First-principles data

In5AlAs4Sb2 [Pmm2], on the lattice of In5AlP4Sb2 by MVS → computed minimum direct energy gap 1.352 eV
Na2Li2SeTe [P4mm] by hybrid DFT (HSE06) → computed minimum direct energy gap 2.877 eV
Ag2O3 [Fdd2], +2.25% shear strain between [010] and [001] by hybrid DFT (HSE06) → computed minimum direct energy gap 2.042 eV, ΔE vs. the undeformed cell 1.128 meV per atom, shear stress τ 1.266 GPa
LaSO [Cmce] by DFT (r2SCAN) → computed minimum direct energy gap 2.405 eV
KrF3 [P2_1/c] by GW (G0W0 from PBEsol) → computed minimum direct energy gap 6.403 eV
Cd7S2Se2Te3 [R3m], on the lattice of Hg7S2Se2Te3 by hybrid DFT (HSE06) → computed minimum direct energy gap 0.859 eV
MgSc2SiSe6 [R-3] by hybrid DFT (HSE06) → computed minimum direct energy gap 1.359 eV
rhombohedral BiFeO3 [R3c], +5.4% shear strain between [1-100] and [11-20] by hybrid DFT (HSE06) → computed minimum direct energy gap 3.541 eV, highest spin moment of any atom 4.061 μ_B, ΔE vs. the undeformed cell 6.344 meV per atom, shear stress τ 2.965 GPa; vs experimental value: BiFeO3 (R3c): ordered moment 3.9 μB (for Fe, give or take 0.2, including the spin that spreads onto neighbouring oxygen, at 5 K, by inelastic neutron scattering, on a single crystal)
C6H2F4O2 [P2_1/c], at 1 GPa by HSE06+D3 → computed minimum direct energy gap 4.344 eV
Cs2CAs2 [I4/mmm] by SCAN0 → computed minimum direct energy gap 2.919 eV, median optical transition energy 5.448 eV
C16H4Cl4N4 [P-1], at 0.5 GPa by DFT-LDA → computed minimum direct energy gap 1.604 eV
GaTaO4 [P1] by hybrid DFT (HSE06) → computed minimum direct energy gap 4.567 eV
Pb4Zr3O10 [I4/mmm] by DFT-LDA → computed minimum direct energy gap 2.090 eV
TeOCl4 [I4/m], on the lattice of WOCl4 by r2SCAN+rVV10 → computed minimum direct energy gap 1.462 eV
CdZnPbO4 [P2/m], on the lattice of CdZnSnO4 by DFT (PBEsol) (remark: doubtful: the gap is so narrow that the bands may be crossed or inverted) → computed minimum direct energy gap 0.064 eV
ordered Sr0.2Ba0.8O [C2/m] by BEEF-vdW → computed minimum direct energy gap 2.340 eV
ordered GaSb0.5P0.5 [Pmc2_1], on the lattice of Ga2AsP by hybrid DFT (HSE06) → computed minimum direct energy gap 0.930 eV, GH 44.81 GPa, isotropic Young's modulus in the Voigt–Reuss–Hill (VRH) scheme 118.5 GPa, isotropic Poisson ratio (VRH) 0.322, polycrystalline longitudinal elastic wave velocity vl 5.514 km/s, polycrystalline transverse sound velocity 2.826 km/s
SrPbZn2Cl8 [I-4], on the lattice of SrCaZn2Cl8 by DD-r2SCANH → computed minimum direct energy gap 6.716 eV, median optical transition energy 11.24 eV
AgNaIn2Se4 [I-42m] by evGW@r2SCAN → computed minimum direct energy gap 1.567 eV
Al3Ga4P6As [R3m] by GW (G0W0 from HSE06) → computed minimum direct energy gap 2.662 eV
CaV2O6 [P-31m], on the lattice of SrV2O6 by PBEsol+U → computed minimum direct energy gap 2.174 eV
CsPbGeO3F [P-6m2] by mBJ → computed minimum direct energy gap 4.363 eV
stishovite (SiO2) [P42/mnm] by hybrid DFT (HSE06) → computed minimum direct energy gap 7.553 eV; vs experimental value: optical gap 8.75 eV (single crystal, 290 K, optical absorption threshold)
Ge3Cl2Br4 [P-3m1], +1.2% biaxial strain in the (0001) plane by B3PW91 → computed minimum direct energy gap 3.526 eV
BeSe [P6_3/mmc] by hybrid DFT (HSE06) → computed minimum direct energy gap 3.349 eV; vs experimental value: BeSe (zincblende, F-43m): smallest direct gap 5.5 eV (direct gap at zone centre)
AuCl3 [P2_1/c] by PBEsol+D3(BJ) → computed minimum direct energy gap 1.041 eV
ScSb3Se4Te2 [Cm], -2% uniaxial strain along [010] by GW (G0W0 from r2SCAN) → computed minimum direct energy gap 1.276 eV
Lu3In3Se2S4 [P1] by PBE0 → computed minimum direct energy gap 2.042 eV
Ca2TiSnO6 [Fm-3m] by PBEsol+U → computed minimum direct energy gap 3.514 eV
Mg2TiO4 [Imma] by r2SCAN0 → computed minimum direct energy gap 6.251 eV
As3N5 [C2/c], at 5 GPa by HSE12 → computed minimum direct energy gap 4.118 eV
2H-Ge, +3% shear strain between [0001] and [1-100] by hybrid DFT (HSE06) → computed minimum direct energy gap 0.287 eV